Computed values

| formula | symmetry | system | method | remark | result | measured |
|---|---|---|---|---|---|---|
| As3CuTi2 | P-4m2 | - | N12 | - | average volume per atom 15.2 Å^3/atom | - |
| ordered LuCl1.5I1.5 | P-6 | - | PET-MAD-S 1.6 (machine-learned potential) | - | G_VRH 8.75 GPa; Hill Young's modulus EH 21.82 GPa; stiffness matrix element C11 11.32 GPa; stiffness matrix element C12 3.48 GPa; stiffness matrix element C13 17.79 GPa; stiffness matrix element C33 103.7 GPa | - |
| SrRu2GeAs | I4mm | +2% biaxial strain in the (001) plane | v2-sregTM | - | DOS near EF (about ±0.2 eV) 0.482 states/eV per atom | - |
| F6OsRb | R-3m | lattice parameters set to CsOsF6 values | HSE | - | frequency of the lowest Γ-point optical mode (negative values denote imaginary frequencies) 20.07 cm⁻¹ | - |
| AgAsIn2S2 | I-4m2 | - | GW (G0W0@HSE06) | - | calculated minimum vertical band gap 0.932 eV | - |
| ordered Hf0.5Ti0.5Ni3 | P-6m2 | - | AM05 | doubtful: the average over energy may be far from the value at the Fermi level itself, and can even change the other way | DOS near EF (about ±0.2 eV) 0.306 states/eV per atom | - |
| AgLa5S8 | F-43m | - | r²SCAN | - | formation energy from the elements -2.15 eV/atom | - |
| Ca3InN | Pm-3m | - | rev-vdW-DF2 | - | average volume per atom 23.6 Å^3/atom | - |
| β-Ga2O3 | C2/m | - | r²SCAN | - | average volume per atom 10.5 Å^3/atom | volume = 10.44 Å³/atom (273 K, diffraction) |
| AgAl7 | Cmmm | - | PET-MAD-S 1.6 (machine-learned potential) | without LO-TO splitting | highest phonon wavenumber at q = 0 (without LO–TO splitting) 345 cm⁻¹ | - |
| ordered Ge0.1Si0.9 | R3m | - | GFN1-xTB (tight binding) | - | average volume per atom 22.2 Å^3/atom | - |
| Cd5Y | F-43m | - | GGA-PBEsol | without LO-TO splitting | highest phonon wavenumber at q = 0 (without LO–TO splitting) 207 cm⁻¹ | - |
| C4TaZr3 | Pm-3m | - | GGA-PBEsol | - | electron-phonon coupling parameter 0.426; electronic MFP λe (T = 300 K) 8.606 nm | - |
| AuGaLaZn2 | I-4m2 | - | HSE | - | calculated electronic band gap 0.00 eV | - |
| MnP2RuY | I-4m2 | - | HSE | - | DOS near EF (about ±0.4 eV) 0.339 states/eV per atom; highest zone-center phonon frequency of the computed cell 469.0 cm⁻¹ | - |
| As2Ga7Sb5 | R3m | 4 GPa | PBE0+SOC | - | calculated electronic band gap 0.72 eV | - |
| F4InY | C2/c | - | GGA-PBEsol | - | incompressibility 15 GPa | - |
| CoSi | Pnma | +2.4% biaxial strain in the (001) plane | GFN1-xTB (tight binding) | doubtful: it relaxed to a cell whose proportions differ from the given one's by over 8%; without LO-TO splitting | highest phonon wavenumber at q = 0 (without LO–TO splitting) 401 cm⁻¹ | unstrained CoSi (B20 cubic, P213): highest zone-centre phonon = 423.4 cm⁻¹ (single crystal, 40 K, inelastic neutron scattering) |
| Cu2MgO2Se2Sr2 | I4/mmm | - | r²SCAN | - | mass per unit volume 5.688 g/cm^3; avg. NN distance rNN 2.367 Å; unit-cell parameter a 4.060 Å; unit-cell parameter c 18.29 Å; mean distance between the magnesium site and the 4 closest atoms 2.030 Å | - |
| Br6CsGeSc | P312 | strained +4.5% in shear between [11-20] and [0001] | r²SCAN+D3(BJ) | - | frequency of the lowest Γ-point optical mode (negative values denote imaginary frequencies) 19.94 cm⁻¹; mean high-frequency relative permittivity 3.429; static refractive index n(0) averaged over directions 1.852 | - |
| AuInO6Sc2 | P-1 | - | SOGGA11 | - | effective mass of electrons 2.54 mₑ | - |
| AgF4La | P4/mmm | - | r²SCAN+D3(BJ)-ATM | - | average volume per atom 15.8 Å^3/atom | - |
| FeOsP4 | P2/m | - | GGA-PBEsol | - | highest zone-center phonon frequency of the computed cell 513.3 cm⁻¹ | - |
| AgPdZr4 | I422 | - | EAM (force field) | - | frequency of the lowest Γ-point optical mode (negative values denote imaginary frequencies) 55.65 cm⁻¹ | - |
| ordered In2Sb0.5As0.5Bi | I-4 | - | MACE-MPA-0 (machine-learned potential) | - | stiffness matrix element C44 19.47 GPa; polycrystalline Poisson's ratio ν (Hill average) 0.344; longitudinal acoustic velocity (polycrystalline average) 3.013 km s⁻¹; S-wave velocity of the polycrystalline material 1.471 km s⁻¹; Debye characteristic temperature from elastic data 148.8 K | - |
| strontium pyroniobate (Sr2Nb2O7) | C2/m | - | SCAN+rVV10 | doubtful | effective mass of electrons 2.11 mₑ | - |
| ordered Mg1.75Zn0.25Sn | P-43m | - | GGA-PBEsol | - | DOS near EF (about ±0.4 eV) 0.163 states/eV per atom; G_VRH 22.26 GPa; Hill Young's modulus EH 57.25 GPa; stiffness matrix element C11 71.67 GPa; stiffness matrix element C12 31.01 GPa; stiffness matrix element C44 23.65 GPa | - |
| GeTe2 | I4/mcm | - | rMS-RPBEl | - | average volume per atom 27.1 Å^3/atom | - |
| Al4Cu2IrRu | P3m1 | - | HISS+SOC | - | DOS near EF (about ±0.2 eV) 0.359 states/eV per atom | - |
| Lu2GeMoO8 | I-4 | - | HSE | - | average volume per atom 11.5 Å^3/atom | - |
| Fe2NiTa | P4/mmm | 2.5 GPa | mBEEF | - | DOS near EF (about ±0.2 eV) 0.539 states/eV per atom; Fermi-surface average of vF 3.777 10⁵ m/s; spin polarisation near the Fermi level -74.57 %; maximum atom-resolved spin moment 1.850 μB | - |
| ordered CuGaSe0.5Te1.5 | C2 | - | DD-r²SCANH | - | calculated electronic band gap 1.16 eV | - |